We ran GGA-PBEsol on indium tungsten oxide (In6WO12) [R-3, no. 148] (-0.75% (11-20) biaxial strain) and found that its average volume per atom is 12 Å³ per atom. Experiment gives unstrained In6WO12 (R-3) a volume of 12.19 Å³/atom (diffraction).
We ran r²SCAN on SrMgSn2O6 [R3] (on the lattice of MgCdSn2O6) and found that its electron effective mass m* is 0.34 m₀.